With r2SCAN meta-GGA, we obtain for stannite-type CZGeS (+0.8% axial strain in the [001] direction) (remark: without LO-TO splitting) a highest zone-center phonon of 372 cm-1. Calculations on LiLaRhSb in No. 216 with DFT (PBEsol) (remark: without LO-TO splitting) yield a highest zone-center phonon of 301 cm-1. Calculations on SrTaN₂ in No. 166 (cell parameters taken from CaTaN₂) with HSE06 hybrid DFT (remark: without LO-TO splitting) yield a highest zone-center phonon of 682 cm-1. As measured, N2 (Pa-3) at ambient pressure has a highest zone-centre phonon of 2328 cm⁻¹ (Raman). Calculations on N (elemental nitrogen) in No. 15 (under 2 GPa pressure) with PBEsol+D3(BJ) (remark: without LO-TO splitting) yield a highest zone-center phonon of 2441 cm-1. Experimentally, NiWO4 (P2/c) has a highest zone-centre phonon of 891 cm⁻¹ (wolframite, monoclinic, powder, Raman). With r2SCAN meta-GGA, we obtain for wolframite-type nickel tungsten oxide (remark: not the ground state; without LO-TO splitting) a highest zone-center phonon of 876 cm-1. With SevenNet-0+D3(BJ) (machine-learned potential), we obtain for ordered Hf₀.₇₅Zr₀.₂₅O₂ in No. 10 (remark: without LO-TO splitting) a highest zone-center phonon of 748 cm-1. Calculations on Cs₂NaCdF₆ in No. 225 ((001) in-plane biaxial strain of +3.6%) with PET-MAD-S 1.6 (machine-learned potential) (remark: without LO-TO splitting) yield a highest zone-center phonon of 444 cm-1. Calculations on MnNi₇ in No. 225 ((001) in-plane biaxial strain of -1.5%) with MACE-MPA-0 (machine-learned potential) (remark: without LO-TO splitting) yield a highest zone-center phonon of 294 cm-1. Calculations on Fe2P-type Pd₂Ge with DFT (PBEsol) (remark: without LO-TO splitting) yield a highest zone-center phonon of 245 cm-1. With PET-OMat-S (machine-learned potential), we obtain for MgCuIn in No. 216 (remark: without LO-TO splitting) a highest zone-center phonon of 211 cm-1. Calculations on Cu2SnTe3 in Imm2 (at 3 GPa) with DFT (PBEsol) (remark: without LO-TO splitting) yield a highest zone-center phonon of 207 cm-1. Calculations on InGa₂N₃ in No. 44 with DFT (PBEsol) (remark: without LO-TO splitting) yield a highest zone-center phonon of 649 cm-1. With DFT (PBEsol), we obtain for Nb (columbium) in No. 70 (under 9 GPa pressure) (remark: without LO-TO splitting) a highest zone-center phonon of 252 cm-1. Calculations on ScAgPtZn in No. 216 with HSE06 hybrid DFT (remark: without LO-TO splitting) yield a highest zone-center phonon of 235 cm-1. Calculations on Ag₃TaTe₄ in No. 215 with DFT (PBEsol) (remark: without LO-TO splitting) yield a highest zone-center phonon of 199 cm-1. With r2SCAN meta-GGA, we obtain for NaGaO₂ (sodium metagallate) in No. 166 ((0001) in-plane biaxial strain of +2%) (remark: without LO-TO splitting) a highest zone-center phonon of 559 cm-1. With PET-OMAD-S (machine-learned potential), we obtain for ordered Ga₀.₅Al₀.₅As in No. 10 (remark: without LO-TO splitting) a highest zone-center phonon of 384 cm-1. Calculations on Na₂HfSO₆ in No. 148 with r2SCAN meta-GGA (remark: without LO-TO splitting) yield a highest zone-center phonon of 923 cm-1. With HSE06 hybrid DFT, we obtain for ordered W₀.₅Mo₀.₅O₃ in No. 160 (remark: without LO-TO splitting) a highest zone-center phonon of 1092 cm-1. With PET-MAD-S 1.6 (machine-learned potential), we obtain for Sc₂S in No. 164 (+3.6% axial strain in the [11̄00] direction) (remark: without LO-TO splitting) a highest zone-center phonon of 324 cm-1. When unstrained SiC (3C (zinc blende), F-43m) is measured, the highest zone-centre phonon is 797.5 cm⁻¹ (292 K, FTIR reflectance). Calculations on 27R-SiC in R3m (-3% uniaxial strain along [1-100]) with HSE06 hybrid DFT (remark: without LO-TO splitting) yield a highest zone-center phonon of 992 cm-1. With SevenNet-0 (machine-learned potential), we obtain for LaScGa₄ in No. 191 (remark: without LO-TO splitting) a highest zone-center phonon of 188 cm-1. Calculations on Ca₁₀CuAg in No. 139 ((110) in-plane biaxial strain of +1.2%) with PET-OMat-S (machine-learned potential) (remark: without LO-TO splitting) yield a highest zone-center phonon of 173 cm-1. Calculations on Ag₃NiAl₄ in No. 123 with HSE06 hybrid DFT (remark: without LO-TO splitting) yield a highest zone-center phonon of 333 cm-1.